Calculated properties

At the DFT-HSE06 level, tetragonal NbAg$_{4}$ [I4/m] shows an average DOS within approximately ±0.2 eV of the Fermi level of 0.673 states/eV per atom.
At the r2SCAN+rVV10 level, orthorhombic nickel monogermanide [Pnma] (+2% uniaxial strain along [001]) shows an atomic volume of 13.2 A^3/atom. In experiments on unstrained NiGe (Pnma), the volume is 13.40 Å³/atom (diffraction).